yttrium zirconium tantalum oxide YZrTaO₆ in C2/c, #15 by r²SCAN -> atomic volume 12.7 Å³ per atom
Cr4SiB4 in P42/mmc, no spin by GGA-PBE -> atomic volume 8.7 Å³ per atom
cubic SnCsCl₃ by HSEsol -> atomic volume 33.6 Å³ per atom [measured: volume = 33.35 Å³/atom (diffraction)]
Cs3NiO2(O2) in P-1 by r2SCAN+U -> atomic volume 22.6 Å³ per atom
molybdenum oxide Mo₈O₂₃ in P2/c, #13, spin-unpolarized by r2SCAN+rVV10 -> atomic volume 14.1 Å³ per atom [measured: Mo8O23 (P2/c): volume = 14.21 Å³/atom (diffraction)]
Ti-Mn-Ga compound Ti₄MnGa₃ in I4/mcm, #140, spin-unpolarized by r²SCAN -> atomic volume 15.1 Å³ per atom
Na2Ac2V3O10 in I4/mmm by r2SCAN+U -> atomic volume 12.3 Å³ per atom
GeTe₂ in P4₂/nmc, #137 by r2SCAN+rVV10 -> atomic volume 32.2 Å³ per atom
Sr2HfGeO6 in Fm-3m by r²SCAN -> atomic volume 12.3 Å³ per atom
CsKSnI in F-43m by r2SCAN+rVV10 -> atomic volume 48.9 Å³ per atom
sodium vanadium oxide Na₂V₄O₉ in P4/n, #85 by r2SCAN+U+rVV10 -> atomic volume 12.9 Å³ per atom
copper iron vanadium oxide Cu₂FeVO₄ in C2/m, #12 by r2SCAN+U -> atomic volume 11.3 Å³ per atom
Cu₂Na₃SbO₆ in C2/m, #12 by r²SCAN -> atomic volume 11.3 Å³ per atom
AuAg₂SbS₃ in Cc, #9 by r2SCAN+rVV10 -> atomic volume 22.3 Å³ per atom
α-LaS2 in P21/c by vdW-DF-cx -> atomic volume 22.4 Å³ per atom [measured: LaS2 (Pnma): volume = 22.93 Å³/atom (diffraction)]
cesium zirconium fluoride Cs₂ZrF₆ in P3̄m1, #164 by GGA-PBE -> atomic volume 21.1 Å³ per atom [measured: volume = 19.81 Å³/atom (diffraction)]